Computed values

compound & space group & system & expt. & method & remark & highest-frequency Γ mode without LO–TO splitting [1/cm] \\
\hline
CuSe₂Tl & P-4m2, No. 115 & - & - & LDA & without LO-TO splitting & 206 \\
HgMg₂S₅Zn₂ & R3m, No. 160 & - & - & r²SCAN & without LO-TO splitting & 405 \\
Ni7Al & I4/mmm & -0.75% biaxial strain in the (100) plane & - & r²SCAN & without LO-TO splitting & 346 \\
LaYGa2 & P4/mmm & - & - & PET-OMat-S (machine-learned potential) & without LO-TO splitting & 150 \\
AuH₂Li & R-3m, No. 166 & under uniaxial strain of -3% in the [11-20] direction, other dimensions fixed & - & HSE & without LO-TO splitting & 2040 \\
Hg₄Se₃Te & R3m, No. 160 & - & - & Stillinger-Weber (force field) & without LO-TO splitting & 212 \\
NbTaCo & Imma & - & - & HSE & doubtful: a missing or small moment may come from starting with too little spin, or none; without LO-TO splitting & 307 \\
Ti3Ir2CoAl3 & P-62m & - & - & HISS & without LO-TO splitting & 405 \\
YRuO3 & Pnma & +1.6% biaxial strain in the (010) plane & - & MACE-MPA-0 (machine-learned potential) & without LO-TO splitting & 524 \\
Nb₂Ta₃ & R-3m, No. 166 & keeping the Ta₃Mo₂ lattice & - & r²SCAN & without LO-TO splitting & 205 \\
AuGeSb & P2₁3, No. 198 & keeping the AuSnSb lattice & - & HSE & without LO-TO splitting & 169 \\
otavite (CdCO3) & R-3c & at 6 GPa & CdCO3 (R-3c) at ambient pressure: highest zone-centre phonon = 1393 cm⁻¹ (powder, Raman at ambient conditions) & r²SCAN & without LO-TO splitting & 1439 \\